First-principles data

formula  space group  case  theory  remark  result  measured
As2 Be1 Na4  No. 166  -  r²SCAN  doubtful  mean electronic relative permittivity 5.013; long-wavelength refractive index (mean over directions) 2.239  -
As2 In5 N2 P1  No. 8  -  GGA-PBEsol  -  lowest optical phonon at the zone centre (negative if imaginary) 40.66 cm⁻¹  -
C4 Pt1 Si4 Sn1  No. 156  -  r²SCAN  -  volume 12.7 Å³/atom  -
V2W  I4/mmm  on the lattice of Ta2W  HSE  -  density of states within about 0.2 eV of the Fermi level 1.206 states/eV per atom; mean Fermi velocity 3.710 10⁵ m/s  -
TiSi2C3  P3m1  at 10 GPa  M06-2X  -  computed band gap 3.83 eV  -
Br3 Cl1 Ge1 Na2  No. 71  -  r²SCAN  -  mean electron mass 0.17 m_e  -
KLiCdS2  P3m1  -  r²SCAN  -  mean electron mass 0.25 m_e  -
bronze-phase titanium dioxide  -  +1% uniaxial strain along [010]  r²SCAN  without LO-TO splitting  top optical phonon 848 cm-1  TiO2 (C2/m): highest zone-centre phonon 857 cm⁻¹ (nanostructure, Raman spectroscopy)
Ni8 Pd1 Pt1  No. 83  -  HSE  doubtful: it relaxed to a cell whose proportions differ from the given one's by over 8%  computed band gap 0.00 eV  -
Na3AuS2  R-3c  -  r²SCAN+D4  -  volume 22.8 Å³/atom  volume 23.31 Å³/atom (diffraction)
BaInP  P3m1  -  HSE  doubtful: it includes the strain energy of another functional's geometry  energy of formation -0.75 eV/atom  -
IGZO  No. 160  -4.5% uniaxial strain along [11-20]  optPBE-vdW  -  computed band gap 1.02 eV  unstrained InGaZnO4 (phase not stated): band gap 3.4 eV
Mg1 S4 Se1 Zn4  No. 160  on the lattice of CdZn4S4Se  HISS  -  computed band gap 3.30 eV  -
As1 Hf1 Ni1  No. 194  -  HSE  -  computed band gap 0.00 eV  -
Ag3 Au1 Ba4 Sb4  No. 5  -  HSE  -  computed band gap 0.45 eV  -
BaCuSb  P-6m2  -  r²SCAN  -  bulk modulus 49 GPa  -